DFT results

* SrS2 (I4/mcm): the RPA on formation and cohesion (on r2SCAN's orbitals) cohesive energy in the random-phase approximation 4.00 eV/atom, ACFDT-RPA formation energy -1.66 eV/atom
* orthorhombic CoNiSi (No. 62): the RPA on formation and cohesion (on r2SCAN's orbitals) cohesive energy in the random-phase approximation 4.64 eV/atom
* chalcopyrite BCuS2: the RPA on formation and cohesion (on r2SCAN's orbitals) cohesive energy in the random-phase approximation 4.07 eV/atom, ACFDT-RPA formation energy -0.491 eV/atom
* B1 magnesium sulfide: the RPA on formation and cohesion (on r2SCAN's orbitals) cohesive energy in the random-phase approximation 3.81 eV/atom, ACFDT-RPA formation energy -1.76 eV/atom [expt.: cohesive energy = 4.04 eV per atom (with the zero-point energy taken out), formation enthalpy = -84.39 kcal/mol (298 K)]
* monoclinic CaF8Sb2 (No. 12): the RPA on formation and cohesion (on r2SCAN's orbitals) cohesive energy in the random-phase approximation 4.00 eV/atom, ACFDT-RPA formation energy -2.83 eV/atom
* forsterite (magnesium orthosilicate): the RPA on formation and cohesion (on r2SCAN's orbitals) cohesive energy in the random-phase approximation 5.59 eV/atom, ACFDT-RPA formation energy -3.15 eV/atom [expt.: formation enthalpy = -512.6 kcal/mol (298 K)]
* orthorhombic AlSc5 (No. 65): the RPA on formation and cohesion (on r2SCAN's orbitals) cohesive energy in the random-phase approximation 3.96 eV/atom, ACFDT-RPA formation energy -0.139 eV/atom
* rhombohedral Ga2Li6Mg (No. 166): the RPA on formation and cohesion (on r2SCAN's orbitals) cohesive energy in the random-phase approximation 1.90 eV/atom, ACFDT-RPA formation energy -0.19 eV/atom
* BN (P63/mmc): the RPA on formation and cohesion (on r2SCAN's orbitals) cohesive energy in the random-phase approximation 6.48 eV/atom, ACFDT-RPA formation energy -1.29 eV/atom [expt.: cohesive energy = 6.6 eV per atom (hexagonal), formation enthalpy = -253.9 kJ/mol (hexagonal, 298 K)]
* tetragonal PbSc3 (No. 139): the RPA on formation and cohesion (on r2SCAN's orbitals) cohesive energy in the random-phase approximation 4.02 eV/atom, ACFDT-RPA formation energy -0.314 eV/atom
* tetragonal Hf3Si2 (No. 127): the RPA on formation and cohesion (on r2SCAN's orbitals) cohesive energy in the random-phase approximation 6.33 eV/atom, ACFDT-RPA formation energy -0.733 eV/atom
* orthorhombic Ga2Mo (No. 63): the RPA on formation and cohesion (on r2SCAN's orbitals) cohesive energy in the random-phase approximation 4.15 eV/atom, ACFDT-RPA formation energy -0.217 eV/atom